According to r²SCAN, hexagonal Cr2ZnB in P63/mmc, No. 194 (remark: without LO-TO splitting) has a highest-frequency Γ mode without LO–TO splitting of 753 cm⁻¹. According to HSEsol, AlB2PAs2 in Imm2 (+3.6% uniaxial strain along [010]) has a calculated minimum vertical band gap of 1.713 eV. At the GGA-PBEsol level, tetragonal silver aluminium oxide in I-42d, No. 122 shows an atomic volume of 12.6 Å³/atom. When AgAlO2 (P63/mmc) is measured, the volume is 11.09 Å³/atom (diffraction). According to GGA-PBEsol, hexagonal VPtGa in P63/mmc, No. 194 (remark: not the ground state; doubtful) has an incompressibility of 207 GPa. At the OFR2 level, cubic Mg3Au4Sn in Im-3m, No. 229 shows a density of states within about 0.2 eV of the Fermi energy of 0.304 states/eV per atom. According to rMS-RPBEl, Ba3Sc2ZrO9 in P-3m1 (+1.5% biaxial strain in the (11-20) plane) has a density of states within about 0.4 eV of the Fermi energy of 0.798 states/eV per atom. At the GGA-PBEsol level, tetragonal Cd3Mg2SeTe4 in I-4m2, No. 119 shows an effective mass of electrons of 0.10 m0. According to GGA-PBEsol, WRh2Cu in Pmmm has an E_f of -0.14 eV per atom.